Computed values

Cs3AgCl4 (C2) by HSE06 -> calculated bandgap energy 3.59 eV
SrCu₂SiSe₄ (No. 40) by HSE06 -> calculated bandgap energy 2.40 eV
NbOBrF₂ (No. 7) by HSE06 -> calculated bandgap energy 2.29 eV
LuOF (No. 166) by HSE06 -> calculated bandgap energy 6.94 eV
CsSnIO6 (P312) by HSE06 -> calculated bandgap energy 4.23 eV
KAg₂Br₃ (No. 115) by HSE06 -> calculated bandgap energy 3.03 eV
MoCl₄ (No. 2) by r2SCAN+U+rVV10 -> calculated bandgap energy 0.72 eV
wurtz-stannite Cu₂HgSiS₄ by HSE06 -> calculated bandgap energy 1.68 eV
KSc₃O₅ (No. 155) by PBE -> calculated bandgap energy 4.11 eV
BaSb₂O₆ (No. 162) by HSE06 -> calculated bandgap energy 4.79 eV
Pb₂OI₂ (No. 12) by DD-r2SCANH with spin-orbit coupling -> calculated bandgap energy 2.86 eV
Rb₂MgI₄ (No. 139) by HSEsol -> calculated bandgap energy 3.59 eV
BiCuP₂Se₆ (No. 163) by HSE06 -> calculated bandgap energy 1.72 eV; vs measured: band gap = 1.2 eV (powder, 295 K, diffuse reflectance)
TlV₂Cl₅ (No. 11) by r2SCAN+rVV10 -> calculated bandgap energy 2.04 eV
Li₈MgGe (No. 25) by PBE -> calculated bandgap energy 0.00 eV
NaLi₂YSb₂ (No. 164) by HSE06 -> calculated bandgap energy 0.34 eV
CsCuZrSe₃ (No. 63) by HSE06 -> calculated bandgap energy 1.08 eV
Tl₂TeBr₆ (No. 87) by rev-vdW-DF2 -> calculated bandgap energy 1.97 eV; vs measured: Tl2TeBr6 (P4/mnc): optical gap = 2.06 eV (optical)
Cs₃OI (No. 194) by r2SCAN+rVV10 -> calculated bandgap energy 2.22 eV
ReCl₅ (No. 20) by HSE06 -> calculated bandgap energy 0.65 eV
RbTl₄Br₅ (No. 156) by r2SCAN -> calculated bandgap energy 2.52 eV
vacancy-ordered double perovskite Cs₂TiBr₆ by HSEsol -> calculated bandgap energy 2.75 eV; vs measured: optical gap = 1.88 eV (powder, indirect optical onset)
Li₂MgCdSb₂ (No. 115) by HSE06 -> calculated bandgap energy 1.59 eV
Li₇N₂Br (No. 166) by DD-r2SCANH with spin-orbit coupling -> calculated bandgap energy 3.26 eV